Q: What does HSE06 give for an Ag(Cu) center in delafossite ScCuO₂ (#166) (site fraction 1/7)?
A: The theoretical widest gap near the Fermi level is 3.691 eV and the theoretical gap between filled and empty levels is 3.691 eV.
As measured, undoped ScCuO2 (3-layer polytype, R-3m) has an optical gap of 3.88 eV (powder, UV-vis absorption spectra).

Q: What does LDA give for a Sb(Zn) center (4-fold site) in Zn₃Ga₂Si₃N₈ (#35) (site fraction 1/6)?
A: The theoretical widest gap near the Fermi level is 0.265 eV and the theoretical gap between filled and empty levels is 0.000 eV.

Task: estimate the r²SCAN+rVV10 result for Na₂CdPbO₄ (#10).
Answer: theoretical widest gap near the Fermi level 1.019 eV and theoretical gap between filled and empty levels 1.019 eV

Task: estimate the r2SCAN result for a Si(P) center in a sheet of GeP (germanium phosphide) (site fraction 1/24) (remark: doubtful: a missing or small moment may come from starting with too little spin, or none).
Answer: theoretical widest gap near the Fermi level 1.155 eV and theoretical gap between filled and empty levels 0.000 eV

Q: What does HSE06+D3(BJ) give for PtS4F (P-1)?
A: The theoretical widest gap near the Fermi level is 2.438 eV and the theoretical gap between filled and empty levels is 2.438 eV.

Q: What does HSE06+D3(BJ) give for a Cl(S) center (3-fold site) in Sb₂S₂Se (#12) (site fraction 1/12)?
A: The theoretical widest gap near the Fermi level is 1.347 eV and the theoretical gap between filled and empty levels is 0.000 eV.
In experiments on Sb2S2Se (alloy, Pnma), the band gap is 1.42 eV (film, optical transmission).

Q: What does HSE06 give for a neutral Ti vacancy (4-fold site) in Ti3SiO8 (Cm) (36-atom cell)?
A: The theoretical widest gap near the Fermi level is 2.280 eV, the theoretical gap between filled and empty levels is 1.682 eV, the net spin moment of the cell is 4 μB and the largest spin moment on one atom is 1.348 μB.

Q: What does DD-r²SCANH give for MgZn₅S₅Te (#156)?
A: The theoretical widest gap near the Fermi level is 1.780 eV and the theoretical gap between filled and empty levels is 1.780 eV.

Task: estimate the GW (G₀W₀@r²SCAN) result for a S(O) center (6-fold site) in Sr₆ZrO₈ (#225) (12.5% S substitution).
Answer: theoretical widest gap near the Fermi level 4.809 eV and theoretical gap between filled and empty levels 4.809 eV

Task: estimate the WC result for an As(S) center (site 5 of 8) in MgCd₄Zn₃S₈ (#156) (site fraction 1/24) (remark: doubtful: the moment doesn't fit the electron count, so bands are partly filled on this k-mesh).
Answer: theoretical widest gap near the Fermi level 0.741 eV and theoretical gap between filled and empty levels 0.000 eV

Q: What does r²SCAN+D3(BJ) give for a P(Te) center (site 2 of 2) in InGa₂TeSe₂ (#156) (site fraction 1/8) (remark: doubtful: the moment doesn't fit the electron count, so bands are partly filled on this k-mesh)?
A: The theoretical widest gap near the Fermi level is 0.358 eV and the theoretical gap between filled and empty levels is 0.000 eV.

Q: What does RS-DDH give for Pd substituting for Mo in wolframite-type MgMoO4 (P2/c) (1 in 4)?
A: The theoretical widest gap near the Fermi level is 2.793 eV, the theoretical gap between filled and empty levels is 2.793 eV, the net spin moment of the cell is 2 μB and the largest spin moment on one atom is 0.793 μB.
In experiments on undoped MgMoO4 (C2/m), the band gap is 4.97 eV (single crystal, optical absorption edge).

Task: estimate the OFR2 result for a neutral Ba interstitial in BaPbHf2O6 (Amm2) (30-atom cell).
Answer: theoretical widest gap near the Fermi level 1.003 eV and theoretical gap between filled and empty levels 0.395 eV

Q: What does HSE06 give for Sr substituting for Cs in Cs2RuCl6 (Fm-3m) (1 in 8) (remark: doubtful)?
A: The theoretical widest gap near the Fermi level is 1.113 eV and the theoretical gap between filled and empty levels is 1.113 eV.

Task: estimate the r2SCAN result for a Pb(In) center in YSc₂InN₄ (#74) (site fraction 1/4).
Answer: theoretical widest gap near the Fermi level 0.460 eV and theoretical gap between filled and empty levels 0.000 eV

Task: estimate the HSE06 result for a Sb(S) center (site 1 of 4) in Hg₃Zn₃S₄Se₂ (#25) (site fraction 1/8).
Answer: theoretical widest gap near the Fermi level 0.469 eV, theoretical gap between filled and empty levels 0.000 eV and largest spin moment on one atom 0.259 μB

Task: estimate the LDA result for a Mg(Ag) center in Ag₂CdSnS₃Se (#8) (site fraction 1/8) (remark: doubtful).
Answer: theoretical widest gap near the Fermi level 0.456 eV

Q: What does HSE06 give for SnGe₃STe₃ (#6)?
A: The theoretical widest gap near the Fermi level is 0.332 eV and the theoretical gap between filled and empty levels is 0.332 eV.

Task: estimate the DD-r²SCANH result for Ga₅AlNP₅ (#6).
Answer: theoretical widest gap near the Fermi level 1.156 eV and theoretical gap between filled and empty levels 1.156 eV

Task: estimate the HSE06 result for Cd3Zn13Au2Se12Te6 (Cm) (middle pair).
Answer: theoretical widest gap near the Fermi level 1.304 eV and theoretical gap between filled and empty levels 0.000 eV

Task: estimate the r2SCAN result for an Al(Si) center (site 2 of 5) in GeSi₁₃ (#146) (site fraction 1/39).
Answer: theoretical widest gap near the Fermi level 0.647 eV and theoretical gap between filled and empty levels 0.000 eV

Q: What does M06-SX give for W₃MoSe₃Te₅ (#8)?
A: The theoretical widest gap near the Fermi level is 1.341 eV and the theoretical gap between filled and empty levels is 1.341 eV.

Task: estimate the r²SCAN+D3(BJ) result for a S(Cl) center in rhombohedral yttrium oxychloride (site fraction 1/8).
Answer: theoretical widest gap near the Fermi level 3.261 eV

Q: What does r²SCAN+rVV10 give for Cd4GaP7 (P1) (close pair)?
A: The theoretical widest gap near the Fermi level is 0.633 eV and the theoretical gap between filled and empty levels is 0.633 eV.